Calculated properties

crystal & symmetry & case & theory & remark & result & measured \\
\hline
zinc blende AlN with Ca on 8.33% of the cation sites and Sn on 8.33% of the cation sites & - & stress-free, one quasi-random Al40Ca4Sn4N48 cell & r2SCAN & not checked against measurements & cell length a 4.485 Å & - \\
In-doped layered hexagonal GaN (8.33% of cation sites, layers held flat) & - & clamped to the wurtzite phase's (0001) plane at +2% biaxial strain, one quasi-random Ga44In4N48 cell & LDA & not checked against measurements & cell length a 3.245 Å; c-axis lattice parameter 4.872 Å & - \\
perovskite phase of KTaO$_{3}$ & - & (110) film at +2% biaxial strain, space group Cmm2, pseudocubic axes a ≤ b & r2SCAN+rVV10 & not checked against measurements & a-axis length 3.996 Å; b-axis lattice constant 3.996 Å; c-axis lattice constant 4.062 Å; V$_{f}$.u. 64.81 Å³; mean interoctahedral B–X–B bond angle 176.1 deg; maximum angular distortion of the unit cell from 90° 1.9 deg & - \\
intermetallic ScPtGa & Pnma & - & PBEsol & - & cell length a 6.2665 Å; b lattice parameter 4.3255 Å; c-axis lattice parameter 7.4889 Å & a = 6.308, b = 4.334, c = 7.514 Å (Guinier powder XRD, on the paper's own axes) \\
cubic zinc-blende ZnO with 25% of the cations substituted by Li and 25% by Ga & - & stress-free, one quasi-random Zn24Li12Ga12O48 cell & r2SCAN & not checked against measurements & cell length a 4.493 Å & - \\
perovskite SrZrO3 with 1 La for Sr and 1 N for O in 8 formula units & - & lowest arrangement found, stress-free, space group Pm, pseudocubic axes a ≤ b ≤ c & PBEsol & not checked against measurements & a-axis length 4.087 Å; b-axis lattice constant 4.091 Å; c-axis lattice constant 4.098 Å; V$_{f}$.u. 68.50 Å³; mean interoctahedral B–X–B bond angle 154.1 deg; maximum angular distortion of the unit cell from 90° 0.7 deg & - \\
perovskite SrZrO$_{3}$ with 2 substitutional La_Sr and 1 V_Sr in 8 formula units & - & lowest arrangement found, stress-free, space group Pm, pseudocubic axes a ≤ b ≤ c & LDA & not checked against measurements & a-axis length 4.037 Å; b-axis lattice constant 4.038 Å; c-axis lattice constant 4.068 Å; V$_{f}$.u. 66.31 Å³; mean interoctahedral B–X–B bond angle 154.1 deg; maximum angular distortion of the unit cell from 90° 0.6 deg & - \\
layered hexagonal (held flat) AlN with Mg on 8.33% of the cation sites and Hf on 8.33% of the cation sites & - & clamped to the wurtzite phase's (0001) plane at +1% biaxial strain, one quasi-random Al40Mg4Hf4N48 cell & LDA & not checked against measurements & cell length a 3.186 Å; c-axis lattice parameter 4.368 Å & - \\